We ran GGA-PBE on a (110)-oriented anatase TiO2 surface (6.7 Å film) and found that its computed band gap is 2.2 eV. When bulk TiO2 (anatase, I41/amd) is measured, the band gap is 3.2 eV.
We ran r2SCAN+rVV10 on a sheet of Bi2Sb2SeTe5 in C2/m (3 layers) and found that its computed smallest direct gap is 0.485 eV.
When ordered In0.5Ga0.5Se in #8 is calculated with PBE+D3(BJ), the volume is 27 Å³/atom.
We ran GGA-PBE on a (100)-oriented MnFeNi2 surface in #119 (5.3 Å film) and found that its density of states within about 0.2 eV of the Fermi level is 1.001 states/eV per atom, its spin polarisation near the Fermi level is -44.98 % and its largest spin moment on one atom is 3.803 μB.
We ran LDA on a (100)-oriented ordered ZnS0.8Te0.2 surface in #119 (7.7 Å film) and found that its electron affinity is 3.8 eV.
We ran MACE-MPA-0 (machine-learned potential) on a (110)-oriented Rh2CdPb3 surface in #42 (7.5 Å film) and found that its surface energy is 0.7 J/m2.
We ran LDA on Cu substituting for Mg in orthorhombic MgGeN2 in Pna21 (1 in 8) and found that its lattice constant a is 5.426 Å, its lattice constant b is 6.567 Å, its lattice constant c is 5.128 Å, its mean distance from the doped site to its 4 nearest neighbours is 2.026 Å and its change in volume per atom is -0.738 %.
We ran GGA-PBEsol on a thin (110)-oriented layer of GeSe2 (about 7 Å thick, with O for the outermost Se) and found that its mean distance to the nearest neighbour is 2.239 Å, its height between the outermost atoms is 5.275 Å and its distance from a replaced site to the nearest atom of the rest of the film is 1.813 Å.
When a neutral Al vacancy in AlB3P2As2 in R3m (32-atom cell, from the pure elements) is calculated with PET-OMat-S (machine-learned potential), the formation energy is 1.7 eV.
We ran revPBE+D3(BJ) on an atomically thin sheet of MgCd2Cl6 in #162 (3 layers) and found that its mean electron effective mass is 0.48 m_e.
When neutral antisite molybdenum on the tantalum sublattice (Mo_Ta) in TaMoS4 in #187 (24-atom cell, from the pure elements) is calculated with PET-MAD-S 1.6 (machine-learned potential) (remark: doubtful: it includes the strain energy of another functional's geometry), the formation energy is 0.4 eV.
We ran GGA-PBE on V3MoCo4Si4 in #215 and found that its volume is 13 Å³/atom.
When cubic Li3Bi is calculated with PBEsol0, the computed widest gap near the Fermi level is 1.460 eV and the computed gap between filled and empty levels is 1.460 eV. Experimentally, it has a band gap of 0.7 eV (thermal gap).
We ran LAK on ordered Hf0.75Zr0.25N in #123 and found that its density of states within about 0.4 eV of the Fermi level is 0.305 states/eV per atom.
We ran r²SCAN on a neutral missing oxygen atom (v_O) (site 4 of 5) in K3TaNb2O9 in #38 (30-atom cell) and found that its mean outward shift of the defect site's first shell of neighbours is 0.197 Å and its largest shift of a host atom is 0.284 Å.
We ran HSE06@PBE on a (100)-oriented SrCa2F6 surface in #139 (3.9 Å film) and found that its computed band gap is 7.9 eV.
We ran Stillinger-Weber (force field) on an atomically thin sheet of ordered MoTe0.75S0.25Se and found that its energy of mixing from MoSSe and MoTeSe as such sheets is 15.01 meV/atom.
When a thin (100)-oriented layer of Ag3Sn (about 7 Å thick) is calculated with r2SCAN+SOC, the work function is 4.4 eV.
When the (100) surface of K2S3 in Cmc21 (14.7 Å film) is calculated with GGA-PBE, the computed smallest direct gap is 1.293 eV.
We ran GGA-PBEsol on Bi substituting for Si in MoGeSi in I4mm (1 in 9) and found that its lattice constant a is 3.282 Å, its lattice constant c is 8.134 Å, its mean distance from the doped site to its 10 nearest neighbours is 2.772 Å and its change in volume per atom is 3.773 %.
We ran GGA-PBE on a hafnium substitutional on sodium (Hf_Na) in C15 NaAu2 (1 in 8) and found that its substitution energy is 1.6 eV.
When a germanium substitutional on phosphorus (Ge_P) (site 2 of 3) in ordered AlP0.75As0.25 in #160 (1 in 12) is calculated with GGA-PBEsol (remark: doubtful: the moment doesn't fit the electron count, so bands are partly filled on this k-mesh), the net spin moment of the cell is 0.555 μB and the largest spin moment on one atom is 0.065 μB.
When TaNb2WO8 in #2 is calculated with r²SCAN, the volume is 12 Å³/atom.
We ran GGA-PBE on CsKNO8I in #119 (remark: doubtful: the cell and its end members may not have kept one structure) and found that its energy of mixing from Cs2NO8I and K2NO8I in the I-4m2 structure is -0.117 meV/atom.
We ran GGA-PBE on a boron substitutional on carbon (B_C) (site 3 of 3) in Sn5SiC6 in #157 (1 in 18) (remark: doubtful: it includes the strain energy of another functional's geometry) and found that its substitution energy is 0.3 eV.
We ran PBE+D3(BJ) on ordered Al0.625Ga0.375P0.875Sb0.125 in #8 and found that its volume is 21 Å³/atom.
When BaSi in Cmcm is calculated with GGA-PBE, the computed band gap is 0.0 eV.
When a (100)-oriented WAs2 surface in #12 (11.9 Å film) is calculated with GGA-PBE, the density of states within about 0.2 eV of the Fermi level is 0.560 states/eV per atom.
When a (110)-oriented TiSiGe surface in #22 (4.3 Å film) is calculated with GGA-PBE, the mean distance to the nearest neighbour is 2.522 Å, the distance between the film's outermost nuclei is 3.291 Å and the shortest distance between two atoms is 2.513 Å.
We ran LDA on a (001)-oriented scheelite LaNbO4 surface (11.7 Å film) and found that its ionization energy is 7.2 eV.
We ran GGA-PBE on a (100)-oriented ordered PdGe0.5Si0.5 surface in #31 (5.2 Å film) and found that its surface energy is 1.1 J/m2.
We ran optB88-vdW on a neutral missing tellurium atom (v_Te) in SnCdTe2 in #166 (28-atom cell) (remark: doubtful) and found that its density of states within about 0.4 eV of the Fermi level is 0.265 states/eV per atom.